When Sc2Co3Si (P63/mmc) is calculated with PBE, the net spin moment is 0.0 μB per atom.
When InLaTe3 (#156) is calculated with r²SCAN+D3(BJ), the average volume per atom is 38 Å³/atom.
We ran HSE06@PBE on ZnMgTe2 (#115) ((110) biaxial strain, ε = +2.4%) and found that its calculated energy band gap is 2.1 eV.
We ran PBEsol on Sn3Si3C2Ge4 (#25) and found that its calculated energy band gap is 0.0 eV.
We ran PET-OMAD-S+D3(BJ) (machine-learned potential) on MoWSe4 (#187) ((0001) biaxial strain, ε = +1.2%) and found that its energy difference ΔE with respect to the unstrained lattice is 4.110 meV atom⁻¹ and its half-trace of the in-plane stress tensor (compression negative) is 2.859 GPa.
We ran GFN1-xTB (tight binding) on cubic TiS2 (Fd-3m) and found that its lowest zone-centre optic mode frequency (negative when imaginary) is 23.28 cm-1.
When tetragonal HfSrO3 (at 2.5 gigapascals) is calculated with PBEsol, the average volume per atom is 13 Å³/atom.
When PbAl2TiO6 (I-42m) (at 10 GPa) is calculated with PBE, the average volume per atom is 10 Å³/atom.
When MgBe3S3Se (#160) is calculated with PET-OMat-S (machine-learned potential), the bulk modulus B is 73 GPa.
We ran PET-OMat-S (machine-learned potential) on CrFeGe (P-62m) (remark: doubtful: it relaxed to a cell whose proportions differ from the given one's by over 8%; without LO-TO splitting) and found that its ω_max(Γ) is 345 cm-1.
We ran PBE on Zn5MgTe6 (#25) (remark: doubtful: the cell isn't fully relaxed) and found that its harmonic mean of the directional hole effective masses is 0.184 m_0.
We ran PET-OMat-S (machine-learned potential) on Bi2MnCrYb (#156) (remark: doubtful: it relaxed to a cell whose proportions differ from the given one's by over 8%; without LO-TO splitting) and found that its ω_max(Γ) is 162 cm-1.
When ScCl3 (#148) ((0001) biaxial strain, ε∥ = +4.5%, ε⊥ = 0) is calculated with r²SCAN+rVV10 (remark: doubtful), the conduction-band effective mass is 7.24 m_0.
We ran PBE on MgZnO2 (P3m1) (-0.75% biaxial strain in the (11-20) plane) and found that its energy difference ΔE with respect to the unstrained lattice is 0.839 meV atom⁻¹ and its half-trace of the in-plane stress tensor (compression negative) is -1.280 GPa.
When a sheet of Cd2SeTe is calculated with rev-vdW-DF2, the DOS near EF (about ±0.2 eV) is 0.206 states/eV per atom.
When Pt2CsSe3 (#166) ((0001) biaxial strain, ε = +0.5%) is calculated with PBE, the average volume per atom is 30 Å³/atom.
We ran LDA on CoRh (#166) (at 1.5 gigapascals) (remark: doubtful) and found that its average volume per atom is 12 Å³/atom.
When an ultrathin sheet of MoTe2 (both in-plane lattice constants changed by +1%) is calculated with PET-OMat-S (machine-learned potential) (remark: without LO-TO splitting), the ω_max(Γ) is 289 cm-1.
When La2AuAgSb4 (P-4m2) is calculated with vdW-DF-cx+U, the calculated energy band gap is 0.0 eV.
When ZrBeSi (P63/mmc) (-2% biaxial strain in the (11-20) plane) is calculated with PBEsol (remark: doubtful), the energy difference ΔE with respect to the unstrained lattice is 12.72 meV atom⁻¹.
When CoSi (P63/mmc) is calculated with PBEsol, the average volume per atom is 14 Å³/atom.
Experimentally, Sn3N4 (γ, spinel, Fd-3m) has a bulk modulus of 149 GPa (equation of state). When β-Sn3N4 is calculated with PET-MAD-S 1.6 (machine-learned potential), the bulk modulus B is 116 GPa.
In experiments on NbBiO4 (Pnna), the optical gap is 3.08 eV (at an unstated temperature, by diffuse reflectance, on a polycrystal). We ran WC on bismutocolumbite (NbBiO4) ([100], [010] shear strain component = +1.5%) and found that its calculated energy band gap is 2.8 eV.
In experiments on unstrained GaAgS2 (I-42d), the highest zone-centre phonon is 368.3 cm⁻¹ (E(TO) mode). We ran PBE on chalcopyrite GaAgS2 (#122) ((001) biaxial strain, ε = +3%) (remark: without LO-TO splitting) and found that its ω_max(Γ) is 341 cm-1.
We ran PBE on SnZrSe4 (#164) ((0001) biaxial strain, ε = -2%) (remark: doubtful: the gap is so narrow that the bands may be crossed or inverted) and found that its calculated energy band gap is 0.1 eV.
When Hf2PbSrO6 (#25) is calculated with MACE-MPA-0 (machine-learned potential) (remark: without LO-TO splitting), the ω_max(Γ) is 773 cm-1.
When CdPbSe2 (#166) (in the unit cell of PbHgSe2) is calculated with r²SCAN, the avg. NN distance rNN is 2.936 angstrom and the average nearest-neighbor distance at the 6-coordinate Cd site is 2.888 angstrom.
When Al2NiRu (#123) ((001) biaxial strain, ε = +3%) is calculated with PBE, the DOS near EF (about ±0.2 eV) is 0.344 states/eV per atom, the mean carrier speed at the Fermi energy is 5.408 10⁵ m/s, the energy difference ΔE with respect to the unstrained lattice is 22.20 meV atom⁻¹ and the half-trace of the in-plane stress tensor (compression negative) is 9.061 GPa.
When 3R-MoSSe (R3m) is calculated with PBE+D3(BJ), the formation energy per atom is -0.8 eV per atom.
When AlFe2V (#225) ((110) biaxial strain, ε = +2%) is calculated with LDA, the lowest zone-centre optic mode frequency (negative when imaginary) is 219.3 cm-1.
We ran PBEsol on InGeSbTe4 (#119) (at 6 gigapascals) and found that its DOS near EF (about ±0.2 eV) is 0.350 states/eV per atom.
When CeLaRu4 (F-43m) is calculated with PET-OMat-S (machine-learned potential), the average volume per atom is 19 Å³/atom.